- isolated neutral Ge–Xe atom pair, lowest-energy state found, ratio of the interatomic potential to the unscreened nuclear repulsion: scalar-relativistic r2SCAN (remark: not checked against measurements) screening function of the repulsive pair potential at 2.2 Å 0.000171, screening function of the repulsive pair potential at 2.4 Å 6.7e-05, screening function of the repulsive pair potential at 2.6 Å 1.42e-05, screening function of the repulsive pair potential at 2.8 Å -9.92e-06, screening function of the repulsive pair potential at 3 Å -1.87e-05
- AlCl₃ adsorbed at the bare (11̄02) face of α-Al₂O₃, molecular adsorption, coverage 0.82 nm⁻²: rev-vdW-DF2//r2SCAN+rVV10 (remark: not checked against measurements; counts from the monomer, though the vapour can be largely dimers) adsorption energy, negative when adsorption is favourable -3.24 eV
- amorphous InGaZnO₄ with a low mass density of 4.75 g cm⁻³, O atom (neighbours Zn at 1.88 Å (which has 3 O), Zn at 1.92 Å (4 O), In at 2.08 Å (6 O); 2.48 Å from the defect) with the most spin in its sphere at interstitial H (charge 0; as H on metal; nearest metals Zn at 1.6 Å, In at 2.1 Å, Zn at 3.2 Å, In at 3.5 Å and Ga at 3.6 Å): LAK on r2SCAN geometries (remark: a learned potential made the glass; the structure isn't a minimum in HSE06; this form is never the stable one in HSE06) isotropic ¹⁷O hyperfine constant a_iso -44.0 MHz, ¹⁷O hyperfine principal value (smallest in magnitude) -13.0 MHz, intermediate-magnitude principal value of the ¹⁷O hyperfine tensor -14.0 MHz, largest-magnitude principal value of the ¹⁷O hyperfine tensor -105 MHz
- tetragonal P42/nmc HfO₂ with Al and V substituting 6.25% and 6.25% of the cations, respectively, relaxed lattice parameters and positions (zero stress), one Hf₂₈Al₂V₂O₆₄ SQS, no configurational averaging: r2SCAN (remark: not checked against measurements; the tetragonal cell is distorted, and is tetragonal only on average) average ion-clamped dielectric constant ε∞ 4.72
- c-BN, Hf-on-B substitution, q = +1: HSE06 (partly with r2SCAN force constants) + T-matrix (remark: not checked against measurements; the defect's scattering is probably a little low; a weak resonance can come from the cell's size; from a small supercell, whose images affect the defect strongly) phonon-scattering resonance frequency f_res 3.5 THz
- C at the Σ27 (115)[1-10] symmetric tilt grain boundary in fcc Cu, interstitial, 3.01 solute atoms per nm²: r2SCAN + Landauer transport (remark: this method missed its lab check on pure metals' clean boundaries; may depend on the cell's size; the solute changed the boundary's structure; may not be converged) additional specific resistance due to the solute 0.237 fΩ m², area-normalized resistance 0.358 fΩ m², average reflection probability R 28.8 %, Landauer–Büttiker conductance per unit area 0.8040 ×10¹⁵ S/m²
- originally adsorbate-free (101) facet of anatase TiO₂ after an uptake of 7.8 HCl per nm², surface unit cell of 1.16 nm²: HSE06//r2SCAN+rVV10 Ev of the slab's upper half relative to E_vac -8.77 eV, CBM of the slab's upper half vs. vacuum -5.53 eV
- a-InGaZnO (In:Ga:Zn = 3:1:2), O atom (bonded to 1 In, 1 Ga and 1 Zn; 1.62 Å from the defect) at an O vacancy holding two H (charge +2; as one H on metal and a hydroxyl; the missing O was bonded to 2 In, 1 Ga and 1 Zn; nearest metals In at 2.0 Å, In at 2.2 Å, Ga at 2.2 Å, Zn at 2.9 Å and Ga at 3.4 Å): LAK on r2SCAN geometries (remark: such values missed their lab check; a learned potential made the glass) C_Q(¹⁷O) 3.10 MHz
- the gas-phase reaction V(tBu)4 → VH(tBu)3 + Me2C=CH2: PBE0-D3(BJ) (remark: not checked against measurements) molar enthalpy of reaction, Δ_rH_m, at 298 K 87.5 kJ mol⁻¹, entropy of reaction, ΔS_rxn (T = 298 K, P = 1 bar) 199 J/(mol K)
- Si(100)-(2×1) surface with every surface dimer terminated by one F per atom, etch step (*Ge)(*Si)SiF2 → the surface without it + SiF2(g) (SiF2 leaving; once the site has reacted with 1 F2; Ge in place of one of the site's Si neighbours), surface unit cell of 1.18 nm²: RPBE//r2SCAN+rVV10 (remark: r2SCAN+rVV10 missed its lab check on barriers; no saddle was found) activation barrier 1.73 eV, effective activation energy Ea,eff (largest uphill climb from any state to a later one, desorption included) 1.87 eV
- RhAl (space group Pm-3m), free-standing 4 nm thick (110) film, 19 atomic layers, 300 K, current along [001]: PBEsol + non-self-consistent spin-orbit coupling on rescaled r2SCAN geometries (remark: not checked against measurements) ballistic electrical conductance per unit transverse length 24.9 G₀/nm, Sharvin conductance per unit cross section GSh/A 0.483 ×10¹⁵ S/m², ballistic G/A as a fraction of the bulk value 1.01, σ/σ_bulk (same constant τ) 0.866
- isolated neutral Na–Cd atom pair, lowest-lying state found, measured from the free-atom dissociation limit: scalar-relativistic PBE0 (remark: not checked against measurements) interatomic potential at 0.5 Å 1033.1 eV, interatomic potential at 0.6 Å 585.9 eV, interatomic potential at 0.7 Å 353.3 eV, interatomic potential at 0.8 Å 224.3 eV, interatomic potential at 0.9 Å 146.9 eV, interatomic potential at 1 Å 95.99 eV
- O_Al in γ-TiAl(110) (Al termination, depth 2.7 Å), orientation in four-atom-cell notation, O does not stay on the site upon relaxation: rev-vdW-DF2 (remark: this method missed its lab check on pure metals) reaction energy for substituting O for Al, consuming H₂O(g) and releasing H₂(g) and Al(s) 0.12 eV, E_seg (vs. equivalent site 5.5 Å deep, negative when this site is preferred) -0.15 eV
- an interstitial O2 molecule in amorphous In-Zn oxide (In:Zn = 1:3), at a site beside a void where it rests at charge 0 as a triplet O2 molecule, with O bonded to no metal, and O bonded to Zn at 2.47 Å: r2SCAN (remark: a learned potential made the glass; not checked against measurements, and a related check on crystals missed; one site in one model; includes a lasting rearrangement of the glass) Ec − ε(2-/0) 0.07 eV, Ec − ε(2-/1-) -0.05 eV
- the reaction SiHCl2* → SiCl2* + H* on Mo(110): r2SCAN+rVV10//rev-vdW-DF2 (remark: not checked against measurements) energy change of the surface reaction, each species adsorbed on its own -0.22 eV
- Nd-substituted wurtzite AlN (25% cation-site substitution), relaxed lattice parameters and positions (zero stress), one Al₃₆Nd₁₂N₄₈ SQS, no configurational averaging: LDA (remark: the same calculation in r2SCAN+rVV10 missed its lab check) piezoelectric coupling coefficient kt^2 7.0 %
- pseudomorphic cobalt on palladium (100): RPBE (remark: the same calculation in r2SCAN+rVV10 missed its lab check on wetting; the program warned about an electronic state; the slab's magnetism may be an artefact) wetting energy per atom for monolayer 1 (relative to unstrained bulk metal, negative if wetting is favorable) 0.51 eV, energy per unit area to cover the bare substrate with one monolayer taken from the bulk metal 1.03 J m-2, mean adatom binding energy in the first ML, gas-phase atom reference (positive = bound) 3.84 eV
- dissociative electron attachment to gas-phase BH₂(SiH₃) yielding BH(SiH₃)⁻ + H: PBE0-D3(BJ)//ωB97X-D3(BJ) (remark: not checked against measurements) 0 K thermochemical threshold energy 3.01 eV
- the gas-phase dissociative electron attachment e⁻ + Sc(OMe) → Sc + OCH3⁻: CCSD(T)//ωB97X-D3(BJ) (remark: not checked against measurements; spin-contaminated) 0 K thermochemical threshold energy 3.22 eV
- bare Ru(0001), N atom (in C4H12N2Ti; bonded to 2 C and Ti) of the adsorbed product of the step Ti(NMe2)3* → Ti(NMe2)2* + NMe2* (earlier: Ti(NMe2)4 dissociates at its bond to NMe2), coverage 0.99 per nm²: PBEsol ΔSCF on r2SCAN+rVV10 geometries (remark: its lab check passed, but had no case like this; the product may have lower forms; the hole is probably overscreened in this small cell) Fermi-referenced N 1s XPS binding energy calibrated to a single measured peak 397.88 eV
- organosilicate glass (SiCOH) with CH2 as a quarter of its bridges (modelled as Si32C16O48H32), reaction Si-O + HBr → Si-Br + H-O of one molecule with one Si-O bond, at one 1.62 Å bond picked for a low product, with the attacked Si bonded to 4 O, and the leaving O to 2 Si at an angle of 131° to the bond: PBE0-D3(BJ) on r2SCAN+rVV10 geometries (remark: not checked against measurements; the glass is a bond-switching model) pre-reactive complex energy relative to the separated reactants (free molecule and empty glass) -0.50 eV
- clean Co(0001) surface, O atom (in C5O5W; bonded to C, and to Co of the surface; O-C 1.22 Å, O-surface Co 2.09 Å) of reacted W(CO)6 (split into C5O5W (on Co) and CO (on Co)), 1.19 nm⁻² coverage: r2SCAN+rVV10 (remark: other products may be lower) vertical position with respect to the top non-H surface atom prior to adsorption 2.1 Å
- (0001) surface of β-Si₃N₄ terminated by OH (6.0 nm⁻²) and NH (6.0 nm⁻²), etch step (*N)SiF3 + H2O(g) → *NH + SiF3(OH)(g) (H2O breaking the last Si-N back bond; once the site has reacted with 2 HF), 1.50 nm² supercell: rev-vdW-DF2//r2SCAN+rVV10 (remark: not checked against measurements; the surface is metastable, as it has a lower form) reactant adsorption energy (negative if bound) -0.57 eV, energy of the separated products relative to the separated reactants -0.38 eV, energy change on forming the adsorbed products from the separated reactants -1.08 eV, E_des of the gaseous product 0.70 eV
- B-substituted wurtzite AlN (4.17% cation-site substitution), (0001) monodomain film, in-plane biaxial strain -3%, a single quasi-random Al₄₆B₂N₄₈ configuration: LDA (remark: not checked against measurements) e33 1.08 C m⁻², e31 -0.81 C m⁻², e15 -0.57 C m⁻², effective e31 of a clamped film -1.09 C m⁻²
- a-InGaZnO (In:Ga:Zn = 1:3:6), Ga atom (bonded to 5 O at 1.82 to 2.05 Å), quenched sample no. 4, free of defects: r2SCAN (remark: such values missed their lab check; a learned potential made the glass) NQCC C_Q for Ga-71 -16.6 MHz, asymmetry parameter of the nuclear quadrupole interaction 0.89
- a-In-Ga-Zn-O (In:Ga:Zn = 2:1:1) containing an H_i defect, site-averaged, EF at the CBM, relative to ½H₂: HISS (remark: a learned potential made the glass; not checked against measurements) energy of formation for charge state +1 -0.47 eV, ΔEf for q = -1, considering only hydridic H for q = -1 0.91 eV
- α-quartz SiO₂, Fe-on-Si substitution, charge +1, spin 3/2, about C2 symmetry, nucleus: O with 2 Si at 1.60 to 1.63 Å, 3.5 Å from the atom with the most spin, mean of 2 alike: DD-PBE0 on HSE06 geometries isotropic ¹⁷O hyperfine constant A_iso -0.98 MHz, ¹⁷O dipolar hyperfine coupling T (A∥ = a_iso + 2T) -0.28 MHz, ¹⁷O quadrupole coupling constant -5.54 MHz, net spin within the atom's Voronoi cell 0.001 electrons
- Sn₂Na₅ (space group R3̄m, No. 166), r²SCAN geometry: HSE06 + Boltzmann transport with a constant mean free path (remark: the same calculation in r2SCAN missed its lab check; a component's sign depends on the scattering that is assumed) ordinary low-field Hall coefficient RH for B ∥ a at 295 K (negative for electrons) 11.2 ×10⁻¹⁰ m³/C, 295 K low-field ordinary Hall coefficient (B along c, electrons negative, holes positive) -0.523 ×10⁻¹⁰ m³/C, low-field ordinary Hall constant at 295 K, averaged over field directions (positive if hole-like) 7.31 ×10⁻¹⁰ m³/C
- W–H bond cleavage on electron attachment to gas-phase WH giving H⁻ and neutral W: r2SCAN-D4//ωB97X-D3(BJ) (remark: not checked against measurements; a ground state's spin is unsure) 0 K thermochemical threshold energy 2.12 eV
- MgAg2Zn (space group Fm-3m): r2SCAN unit-cell edge length a 6.422 Å [observed: a = 6.452 Å (diffraction)]
- amorphous HfO2 between W(110) electrodes with 6.2 more O per nm², model's only W atom bonded to eight W and one O in the electrode in a stack: PBEsol on r2SCAN geometries (remark: atoms' shifts narrowly missed their lab check; one small model of the interface; the stack has a lower, rebuilt form) W 4f initial-state BE shift from the mean line within the electrode 0.08 eV
- silicon (space group Fd-3m) substitutionally doped with antimony to 3.9×10²⁰ atoms/cm³ (0.781 atomic percent), periodic charge-neutral doping, pristine r2SCAN lattice constants, SOC not included: LAK on r2SCAN geometries (remark: not checked against measurements) penetration of the Fermi level into the conduction band of the impurity-free host with as many electrons in a uniform positive background 0.158 eV